Q: What does DFT-PBEsol give for ZrPt (space group Pmma, #51)?
A: The volume is 18 Å³/atom.
In the lab, ZrPt (Pm-3m) shows a volume of 18.13 Å³/atom (diffraction).